{"formula": "tetragonal ZrSc2Mg", "sg": "P4mm", "xc": "PBEsol", "remark": "without LO-TO splitting", "highest phonon wavenumber at q = 0 (without LO–TO splitting) [1/cm]": 243}
{"formula": "pyrite-type SnO2", "case": "+2.25% shear strain between [110] and [001]", "xc": "PET-MAD-S 1.6 (machine-learned potential)", "remark": "without LO-TO splitting", "highest phonon wavenumber at q = 0 (without LO–TO splitting) [1/cm]": 664, "experiment": "unstrained SnO2 (rutile, P42/mnm): highest zone-centre phonon = 779.5 cm⁻¹ (powder, 80 K, Raman spectroscopy)"}
{"formula": "K2CaCl4", "sg": "C2/m", "xc": "r2SCAN", "remark": "without LO-TO splitting", "highest phonon wavenumber at q = 0 (without LO–TO splitting) [1/cm]": 252}
{"formula": "ScTaAl4", "sg": "F-43m", "xc": "HSE06", "remark": "without LO-TO splitting", "highest phonon wavenumber at q = 0 (without LO–TO splitting) [1/cm]": 528}
{"formula": "trigonal Sn2CuCo", "sg": "P-3m1", "xc": "PET-OMat-S (machine-learned potential)", "remark": "without LO-TO splitting", "highest phonon wavenumber at q = 0 (without LO–TO splitting) [1/cm]": 229}
{"formula": "rhombohedral ordered In0.6Ga0.4P0.4Sb0.6", "sg": "R3m", "xc": "PET-OMAD-S (machine-learned potential)", "remark": "without LO-TO splitting", "highest phonon wavenumber at q = 0 (without LO–TO splitting) [1/cm]": 310}
{"formula": "rhombohedral LaNa2CsI6", "sg": "R3", "xc": "SevenNet-l3i5+D3(BJ) (machine-learned potential)", "remark": "without LO-TO splitting", "highest phonon wavenumber at q = 0 (without LO–TO splitting) [1/cm]": 148}
{"formula": "tetragonal AlAuI4", "sg": "I-4", "xc": "PET-OMAD-S+D3(BJ) (machine-learned potential)", "remark": "without LO-TO splitting", "highest phonon wavenumber at q = 0 (without LO–TO splitting) [1/cm]": 326}